Simulation summary

* tetragonal TeSe2 (space group P43212), +2% (110) biaxial strain, out-of-plane dimension fixed: PBE theoretical lowest direct band-gap energy E_dir 1.000 eV
* monoclinic ordered Sn0.25Si0.5Ge0.25O2 (space group C2): HSE06 theoretical lowest direct band-gap energy E_dir 5.297 eV
* NaAsNBr (space group R3m), on the lattice of NaAsNCl: PBEsol theoretical lowest direct band-gap energy E_dir 1.761 eV
* orthorhombic ordered Ca3Si0.5Ge0.5O (space group Imm2): LDA (remark: doubtful: the gap is so narrow that the bands may be crossed or inverted) theoretical lowest direct band-gap energy E_dir 0.092 eV [experiment: Ca3Si0.5Ge0.5O (alloy, Pnma): band gap = 0.84 eV (diffuse reflectance)]
* trigonal ordered Ge0.75Si0.25 (space group P3m1), (0001)-plane biaxial strain: -1.5%: LDA theoretical lowest direct band-gap energy E_dir 0.541 eV
* monoclinic MnPS3 (space group C2/m), (001)-plane biaxial strain: -1%: LDA theoretical lowest direct band-gap energy E_dir 0.432 eV [experiment: unstrained MnPS3 (layered MPS3 structure, C2/m): band gap = 2.94 eV (5 K, optical)]
* trigonal Mn2Sb2Te5 (space group P-3m1), (10-11)-layered antiferromagnetic order: HSEsol theoretical lowest direct band-gap energy E_dir 0.711 eV, maximum local spin moment 4.426 μ_B
* cubic GaAs, using the AlAs cell parameters: revPBE+SOC theoretical lowest direct band-gap energy E_dir 0.418 eV [experiment: unstrained GaAs (zincblende, F-43m): band gap = 1.43 eV]
* hexagonal BiK3 (space group P63/mmc): RPBE theoretical lowest direct band-gap energy E_dir 0.374 eV
* monoclinic WO3 (space group P21/c): LDA theoretical lowest direct band-gap energy E_dir 1.197 eV [experiment: smallest direct gap = 3.5 eV (direct optical gap, photoelectrochemical)]
* orthorhombic MgNaHBr2 (space group Pmmm): PBEsol theoretical lowest direct band-gap energy E_dir 3.824 eV
* trigonal ordered CuIn0.5Al0.5O2 (space group P-3m1): GW (G₀W₀@PBEsol) theoretical lowest direct band-gap energy E_dir 2.614 eV
* In2AlN3 (space group P-3m1), at 4 GPa: HSE06@PBE theoretical lowest direct band-gap energy E_dir 2.112 eV
* AlSe, sheet, +1.5% uniaxial strain along a shortest lattice vector, other dimensions held: HSE06@PBE theoretical lowest direct band-gap energy E_dir 3.140 eV
* rhombohedral Sc3Y2N5 (space group R-3m): r2SCAN theoretical lowest direct band-gap energy E_dir 1.097 eV
* monoclinic ZnSnS2 (space group Pm): HSE03 (remark: doubtful: the step to a band edge, which was taken from another method's bands, may not hold here) theoretical lowest direct band-gap energy E_dir 0.396 eV
* trigonal TiSiC2 (space group P3m1), using the ZrSiC2 cell parameters: GW (G₀W₀@PBE) theoretical lowest direct band-gap energy E_dir 1.754 eV
* trigonal GeBiSb3Te7 (space group P3m1): PBEsol theoretical lowest direct band-gap energy E_dir 0.200 eV
* Mg3ZnS4 (space group Cm): PBE0@PBE theoretical lowest direct band-gap energy E_dir 4.705 eV
* SrAgSeF (space group P4/nmm): PBEsol theoretical lowest direct band-gap energy E_dir 0.980 eV
* Ge9Si7 (space group Pm): HSE06@PBE theoretical lowest direct band-gap energy E_dir 0.850 eV
* tetragonal BeSeO4 (space group I-4), using the BeSO4 cell parameters: r2SCANh theoretical lowest direct band-gap energy E_dir 6.655 eV
* Sr2PtTeO6 (space group I4/m), at 2 GPa: PBEsol theoretical lowest direct band-gap energy E_dir 0.410 eV
* orthorhombic Nb2O5 (space group Pbam): PBE+D3(BJ) theoretical lowest direct band-gap energy E_dir 2.633 eV [experiment: Nb2O5 (orthorhombic, Pbam): band gap = 3.5 eV]
* In2Al5AsSb4P2 (space group Cm), +1% uniaxial strain along [100]: r2SCAN theoretical lowest direct band-gap energy E_dir 0.982 eV
* sphalerite ZnTe, (001)-plane biaxial strain: +1.6%: HSE06 theoretical lowest direct band-gap energy E_dir 1.805 eV [experiment: unstrained ZnTe (cubic, F-43m): band gap = 2.26 eV (300 K)]
* tetragonal Mg2RbAsSe (space group I-4m2): PBE theoretical lowest direct band-gap energy E_dir 0.650 eV
* hexagonal GeO2 (space group P6422): HSE06@PBE theoretical lowest direct band-gap energy E_dir 4.908 eV [experiment: GeO2 (rutile, P42/mnm): band gap = 4.6 eV (single crystal, spectroscopic ellipsometry)]
* alpha-B (space group R-3m), +1.5% uniaxial strain along [1-100], other dimensions held: GLLB-SC theoretical lowest direct band-gap energy E_dir 2.639 eV [experiment: B (amorphous): smallest direct gap = 2.08 eV (298 K, onset of direct absorption, tentative assignment, 0.37 um film, optical absorption)]
* ZnPbCl6 (space group R-3): WC theoretical lowest direct band-gap energy E_dir 0.780 eV
* PbSnI4 (space group R-3m): LDA theoretical lowest direct band-gap energy E_dir 1.783 eV
* orthorhombic AlB2N3 (space group Amm2): PBE0@PBE theoretical lowest direct band-gap energy E_dir 5.194 eV